Calculated properties

tetragonal perovskite strontium hafnate by LDA -> theoretical Eg (direct) 3.975 eV; vs experiment: SrHfO3 (Pnma): band gap = 6.1 eV (film, spectroscopic ellipsometry)
ordered Ba0.5Sr0.5Al4 [Cmmm, No. 65], -0.8% uniaxial strain along [100] by SevenNet-0 (machine-learned potential) -> lowest zone-center optical phonon frequency (negative if imaginary) 37.60 cm⁻¹